First-principles data

beta-bismuth(III) fluoride
functional: DFT-PBE
calculated smallest direct gap: 5.224 eV

hexagonal Ge3Si3N8 (P-6, no. 174), ε_biax = +1.2% in the (0001) plane
functional: DFT-PBEsol
calculated smallest direct gap: 2.893 eV

monoclinic GeSiO4 (P2_1/c, no. 14), +1.5% uniaxial deformation along [001]
functional: HSE06@PBE
calculated smallest direct gap: 4.894 eV

hexagonal In2GaAlO6 (P-6m2, no. 187)
functional: GW (G0W0@PBE)
calculated smallest direct gap: 3.736 eV

monoclinic MgZn3S2Se2 (Pm, no. 6), shear strain of +3.6% between the [001] and [100] directions
functional: HSE06+D3(BJ)
calculated smallest direct gap: 2.712 eV

orthorhombic PIN (Amm2, no. 38)
functional: DFT-HSE06
calculated smallest direct gap: 3.974 eV

GeSi3O8 (C2), -1% biaxial strain in the (001) plane
functional: DFT-PBEsol
calculated smallest direct gap: 4.614 eV

wurtzite GaP (P63mc)
functional: PW91
calculated smallest direct gap: 1.278 eV
measured: GaP (P63mc): band gap 2.19 eV (nanostructure, film, 10 K, photoluminescence excitation)